First-principles data

With SevenNet-l3i5+D3(BJ) (machine-learned potential), we obtain for ZrSiO4 (#216) a cell volume per atom of 23.9 A^3/atom. Experiment gives ZrSiO4 (I41/amd) a volume of 10.93 Å³/atom (diffraction).

Calculations on ordered In0.125Al0.875N (#156) with PBE (remark: doubtful: it includes the strain energy of another functional's geometry) yield a heat of formation of -1.11 eV per atom.

With SevenNet-0 (machine-learned potential), we obtain for Ge3C (#12) ((010) biaxial strain, ε = +2%) a cell volume per atom of 17.7 A^3/atom.

Calculations on Cu2ScAlO4 (#164) with MACE-MPA-0 (machine-learned potential) (remark: without LO-TO splitting) yield an ω_max(Γ) of 727 1/cm.